Compound  Space group  experiment  Method  Remark  Formation energy [eV/atom]
AgCuSn  No. 216  -  revPBE  -  0.13
TaMoN2  No. 25  -  PBE+rVV10L  -  -0.85
Hf3TiN4  No. 187  -  PBE+SOC  doubtful: it includes the strain energy of another functional's geometry  -1.66
NbRe2  No. 139  -  r²SCAN  -  -0.08
Mo2GeSi3  P4mm  -  PBE  -  -0.39
HfMoCN  No. 156  -  r2SCAN+D3(BJ)-ATM  -  -0.72
ScAuC  P63mc  -  PET-OMat-S (machine-learned potential)  -  0.08
RbLuS2  No. 166  -  PBEsol  -  -1.85
AlB2-type ScB2  P6/mmm  formation enthalpy = -307 kJ/mol (298 K, solute-solvent drop calorimetry)  PBEsol  -  -0.89
GaAl3P2As2  No. 115  -  WC  -  -0.47
TiTaAl2  No. 139  -  r²SCAN  -  -0.39
TiAgGa2  I-4m2  -  PET-OMat-S (machine-learned potential)  -  -0.15
K4ICl3  No. 221  -  PBEsol  -  -1.85
Ni3AgIn2  P-6m2  -  PBEsol  -  -0.05
GaAl2As2Sb  No. 119  -  r²SCAN  -  -0.41
hexagonal GaN  -  formation enthalpy = -160 kJ/mol  SevenNet-0 (machine-learned potential)  -  -0.51
B2 CaCd  No. 221  -  rSCAN  doubtful: it includes the strain energy of another functional's geometry  -0.36
WMoC  No. 160  -  PBEsol  -  -0.10
NbSiC2  No. 160  -  PBEsol  -  0.13
Al3As2Sb  I-4m2  -  LDA  -  -0.34
L12 ScIn3  -  -  PBEsol  -  -0.37
TaNbC  No. 156  -  r²SCAN  -  -0.68
NbAs2  No. 12  -  PET-OMAD-S (machine-learned potential)  -  -0.58
Cd3Pb  No. 221  -  PBEsol  -  0.06
B3N2P  No. 119  -  PBEsol  -  -0.62
MoPd3  No. 139  -  r²SCAN  -  -0.04
Nb2CN  No. 187  -  SevenNet-l3i5 (machine-learned potential)  -  -0.76
GaAl2N3  No. 156  -  PET-OMAD-S+D3(BJ) (machine-learned potential)  -  -1.25
SrCd2Ga2  I4/mmm  -  r²SCAN  doubtful: it includes the strain energy of another functional's geometry  -0.41
TiNbCP  P4/mmm  -  r2SCAN+D3(BJ)  -  -0.69
L12 Ni3Ge  No. 221  formation enthalpy = -117 kJ/mol  LDA  -  -0.35
Al4PN3  No. 160  -  LAK  doubtful: it includes the strain energy of another functional's geometry  -1.09